Simulation summary

Within evGW0@r²SCAN, LiIrS2 in P-3m1 is found to have a calculated min. direct gap of 2.197 eV.
Within HSE06, BeGa2SiN4 in I-42m (keeping the BeAl2SiN4 lattice) is found to have a calculated min. direct gap of 5.124 eV.
InSCl in P3m1 was studied in HSE06+D3, where its calculated min. direct gap equals 3.132 eV.
KNbO3 in P4mm (-2% uniaxial strain along [001]) was studied in DD-r²SCANH, where its calculated min. direct gap equals 4.307 eV.
MgCd3Te3S in Cm was studied in B1WC, where its calculated min. direct gap equals 1.823 eV.
Within HSE06, TaNbCo2Si2 in P-4m2 (remark: doubtful: the step to a band edge, which was taken from another method's bands, may not hold here) is found to have a calculated min. direct gap of 2.025 eV.
Within HISS, ZnHg4Se2Te3 in I-4m2 is found to have a calculated min. direct gap of 0.500 eV and an orientationally averaged effective hole mass (harmonic average) of 0.102 m0.
Ba6Te2S3Se in C2 was studied in LDA, where its calculated min. direct gap equals 1.806 eV.
CuAlS2 in P63/mmc was studied in evGW@r²SCAN, where its calculated min. direct gap equals 2.825 eV. Experimentally, CuAlS2 (I-42d) has a band gap of 3.5 eV (optical absorption and thermoreflectance).
beta-GaSe was studied in HSE06+D3, where its calculated min. direct gap equals 1.950 eV. When it is measured, the smallest direct gap is 1.97 eV (powder, diffuse reflectance).
Ca2LaNbO6 in R3 ((0001) in-plane biaxial strain of -1%) was studied in r²SCANh, where its calculated min. direct gap equals 5.167 eV.
Within r²SCAN+D4, Cs2LaAgI6 in P-3m1 is found to have a calculated min. direct gap of 2.950 eV.